Benchmark for Mg2Ga (P-62c)

Lattice constant c
- calculated, PBEsol: 6.965 Å
- calculated, r2SCAN: 6.981 Å
- experiment: 6.95 Å (hexagonal)
- experiment: 6.94 Å (~C22)
- experiment: 6.893 Å (hexagonal)
- experiment: 6.958 Å (hexagonal)

Melting point
- calculated, PET-MAD corrected by r²SCAN, by thermodynamic integration: 786 K
- experiment: 441 °C, or 714 K (incongruent)

Volume
- calculated, r2SCAN: 19.69 Å³/atom
- calculated, OFR2: 19.25 Å³/atom
- calculated, PBEsol: 19.67 Å³/atom
- calculated, PBE: 20.28 Å³/atom
- calculated, SevenNet-0 (machine-learned potential): 20.6 Å³/atom
- experiment: 20.15 Å³/atom (diffraction)